Calculated properties

[PBEsol] MoP in P-6m2: bulk elastic modulus = 238 GPa [experimental value: bulk modulus 213 GPa (WC-type hexagonal, powder, 300 K, high-pressure synchrotron XRD)]
[LAK] B2 MgAg: bulk elastic modulus = 60 GPa [experimental value: bulk modulus 66.2 GPa (single crystal, 250 K, adiabatic)]
[PBEsol] MgLi₂In in Fm-3m, No. 225: bulk elastic modulus = 33 GPa
[PBEsol] CsK₂La₃S₆ in C2/m, No. 12: bulk elastic modulus = 40 GPa